First-principles data

PBE predicts that L12 YTl$_3$ (remark: doubtful) has a mean Fermi velocity of 7.334 10⁵ m/s.

PBE+SOC gives cubic Mg-Pd compound MgPd$_3$ (Pm$\bar{3}$m) (at the lattice parameters of MgAg$_3$) (remark: doubtful) a mean Fermi velocity of 2.820 10⁵ m/s.

PBEsol gives orthorhombic Ru-Co compound Ru$_3$Co (Pmm2) (remark: doubtful) a mean Fermi velocity of 3.643 10⁵ m/s.

r2SCAN gives CsCl-type IrAl (pressurized to 2 GPa) a mean Fermi velocity of 4.240 10⁵ m/s and a melting point of 2749 K. Experiment gives IrAl (Pm-3m) at ambient pressure a melting point of 2393 K (phase-diagram study by thermal analysis).